{"compound": "C16H32Cl2Ga2N2O2", "space_group": "P-1, #2", "method": "r2SCAN with spin–orbit coupling", "valence spin splitting [meV]": 0.00, "valence spin splitting coefficient α [eV Å]": 0.00, "conduction spin splitting [meV]": 0.00, "conduction spin splitting coefficient α [eV Å]": 0.00}
{"compound": "Mn(OH)Cl", "space_group": "Pnma", "method": "r2SCAN+U+rVV10", "Curie Weiss temperature [K]": -12}
{"compound": "CsMnGa2(PO4)3·2H2O", "space_group": "C2/c, #15", "method": "HSE06", "sizes of the largest moments within atomic spheres (Mn) [μB]": 4.20}
{"compound": "silver scandium selenide AgScSe2", "space_group": "Cm, #8", "method": "r2SCAN", "nearest neighbours (Ag–Se) [Å]": 2.66, "nearest neighbours (Sc–Se) [Å]": 2.68}
{"compound": "BaAu6Ge3", "space_group": "R3", "method": "r2SCAN", "electrons per atom (filled shells, Ba 5p)": 6.0, "band centre from the Fermi level (filled shells, Ba 5p) [eV]": -13.79, "electrons per atom (filled shells, Au 5d)": 9.7, "band centre from the Fermi level (filled shells, Au 5d) [eV]": -4.78, "electrons per atom (filled shells, Ge 4s)": 1.7, "band centre from the Fermi level (filled shells, Ge 4s) [eV]": -8.64}
{"compound": "calcium hafnium zirconium arsenide Ca3Hf2ZrAs6", "space_group": "C2/m, #12", "method": "r2SCAN", "mean Bader basin volume (Ca) [Å³]": 13.6, "mean Bader basin volume (Hf) [Å³]": 14.3, "mean Bader basin volume (Zr) [Å³]": 14.4, "mean Bader basin volume (As) [Å³]": 31.7}
{"compound": "C20H8F6O6", "space_group": "P-1", "method": "r2SCAN with spin–orbit coupling", "valence spin splitting [meV]": 0.00, "valence spin splitting coefficient α [eV Å]": 0.00, "conduction spin splitting [meV]": 0.00, "conduction spin splitting coefficient α [eV Å]": 0.00}
{"compound": "BaGd2ZnO5", "space_group": "Pnma", "method": "r2SCAN", "volume [Å³ per atom]": 14.3, "observed": "volume 14.34 Å³/atom (diffraction)"}
{"compound": "potassium chromium molybdenum nitride K2CrMoN4", "space_group": "P1, #1", "method": "r2SCAN", "electrons per atom (filled shells, N 2p)": 4.1, "band centre from the valence band top (filled shells, N 2p) [eV]": -3.88}
{"compound": "Y8Sb3PTe4", "space_group": "R-3m, #166", "method": "r2SCAN+rVV10", "resistivity times mean free path along worst axis [×10⁻¹⁶ Ω m²]": 28.5}
{"compound": "La6Ga11NbO28", "space_group": "C2", "method": "r2SCAN", "electrons per atom (filled shells, Ga 4p)": 0.8, "band centre from the valence band top (filled shells, Ga 4p) [eV]": -2.96, "electrons per atom (filled shells, Nb 4d)": 2.5, "band centre from the valence band top (filled shells, Nb 4d) [eV]": -3.71, "electrons per atom (filled shells, O 2p)": 4.9, "band centre from the valence band top (filled shells, O 2p) [eV]": -1.83}
{"compound": "Ba2Pd6GaSn intermetallic", "space_group": "C2/m, #12", "method": "r2SCAN", "field gradient Vzz (Ba) [×10²¹ V/m²]": 2.69, "field gradient's asymmetry (Ba)": 0.21, "quadrupole coupling size (Ba) [MHz]": 15.3, "highest NQR line (Ba) [MHz]": 7.72, "field gradient Vzz (Ga) [×10²¹ V/m²]": -12.9, "field gradient's asymmetry (Ga)": 0.08}
{"compound": "titanium gallium nitride Ti4GaN2", "space_group": "Cmcm, #63", "method": "r2SCAN", "field gradient Vzz (Ga) [×10²¹ V/m²]": 4.68, "field gradient's asymmetry (Ga)": 0.02, "quadrupole coupling size (Ga) [MHz]": 19.4, "highest NQR line (Ga) [MHz]": 9.69, "field gradient Vzz (N) [×10²¹ V/m²]": -0.84, "field gradient's asymmetry (N)": 0.56}
{"compound": "Cs2B12Br12", "space_group": "R-3, #148", "method": "r2SCAN+rVV10", "hole mass (in the ab plane) [m_e]": 2.7, "hole mass (along c) [m_e]": 1.6}
{"compound": "lanthanum indium sulfide La3InS6", "space_group": "P2_12_12, #18", "method": "r2SCAN", "electrons per atom (filled shells, S 3p)": 4.7, "band centre from the valence band top (filled shells, S 3p) [eV]": -1.93}
{"compound": "MgPuBr6", "space_group": "P-31m", "method": "r2SCAN+rVV10", "energy above hull [meV/atom]": 48, "cohesive energy [eV/atom]": 3.38, "density [g/cm³]": 4.76, "formation energy with spin-orbit coupling [eV/atom]": -1.596}
{"compound": "Zn2EuSrO2S2", "space_group": "P3m1, #156", "method": "HSE06", "calculated least direct gap [eV]": 1.24}
{"compound": "barium nickel oxide BaNiO2", "space_group": "Cmcm, #63", "method": "r2SCAN+U", "quadrupole coupling size (Ni) [MHz]": 74.7, "highest NQR line (Ni) [MHz]": 37.5, "field gradient Vzz (O) [×10²¹ V/m²]": -9.06, "field gradient's asymmetry (O)": 0.12, "quadrupole coupling size (O) [MHz]": 5.61, "highest NQR line (O) [MHz]": 1.68}
{"compound": "Ba3Ag2Zn4 intermetallic", "space_group": "C2/m, #12", "method": "r2SCAN", "mean Bader basin volume (Ba) [Å³]": 29.8, "mean Bader basin volume (Ag) [Å³]": 31.4, "mean Bader basin volume (Zn) [Å³]": 26.6}
{"compound": "Fe5Co6Zn", "space_group": "Immm", "method": "r2SCAN", "log moment slope with log volume": 0.29, "hydrostatic bulk modulus [GPa]": 207}
{"compound": "LiInSi", "space_group": "F-43m", "method": "r2SCAN with spin–orbit coupling", "valence split off energy [eV]": 0.10, "valence spin splitting [meV]": 0.00, "conduction spin splitting [meV]": 0.00, "conduction spin splitting coefficient α [eV Å]": 0.18}
{"compound": "C12H12CdI2N2", "space_group": "C2/c, #15", "method": "r2SCAN+rVV10 shifted to the HSE06 gap", "onset of direct absorption at 1 per μm [eV]": 2.99, "calculated onset above band gap [eV]": 0.00, "onset of direct absorption at 10 per μm [eV]": 3.05, "direct absorption at 589 nm [per μm]": 0.00, "efficiency of an ideal solar cell 0.5 μm thick by direct absorption [%]": 4.7}
{"compound": "terbium oxytelluride", "space_group": "I4/mmm, #139", "method": "HSE06", "remark": "4f levels left out", "calculated least direct gap [eV]": 2.97, "calculated band gap with spin-orbit coupling [eV]": 1.75, "calculated least direct gap with spin-orbit coupling [eV]": 2.69}
{"compound": "Ag3SF2", "space_group": "Immm, #71", "method": "r2SCAN", "volume [Å³ per atom]": 15.9}